Within PET-OMat-S (machine-learned potential), FeCoNi2 [I4/mmm] (under biaxial strain of +1.2% in the (001) plane) is found to have a volume of 11.1 Å³/atom. Within SCAN, ZrPdAuIn [F-43m] is found to have a volume of 18.3 Å³/atom. Within PBEsol, Sc2OS2 [P4/nmm] (under biaxial strain of +2.4% in the (001) plane) is found to have a volume of 17.3 Å³/atom. Within LDA, VCoGe2 [P4/nmm] (under biaxial strain of +1% in the (001) plane) is found to have a volume of 13.2 Å³/atom. Within PBEsol, Li3Y3Pd2PtSi3 [Cm] (Cm atomic arrangement) is found to have a volume of 16.2 Å³/atom. Within HSEsol, Ta2TiSi3C6 [P3m1] (under biaxial strain of +2% in the (11-20) plane) is found to have a volume of 12.2 Å³/atom. When unstrained Mn2AlB2 (Cmmm) is measured, the volume is 9.35 Å³/atom (diffraction). Within HISS, Mn2AlB2 MAB phase (uniaxial strain ε = -2% along [001]) (remark: doubtful: the run may have ended in a false, metastable or unconverged electronic or spin state) is found to have a volume of 8.8 Å³/atom. Lu8O8H7F [R3m] (at 5 GPa) was studied in HSE06, where its volume equals 11.5 Å³/atom. SnSi7 [P-4m2] was studied in PET-OMAD-S (machine-learned potential), where its volume equals 21.6 Å³/atom. Ba3Cu2P4 [C2/m] was studied in PET-OMat-S (machine-learned potential), where its volume equals 23.7 Å³/atom. Within optB86b-vdW, Mg4LaIn3 [P4/mmm] is found to have a volume of 26.0 Å³/atom. Within PET-OMAD-S (machine-learned potential), K2InH5 [P4/mmm] is found to have a volume of 17.2 Å³/atom.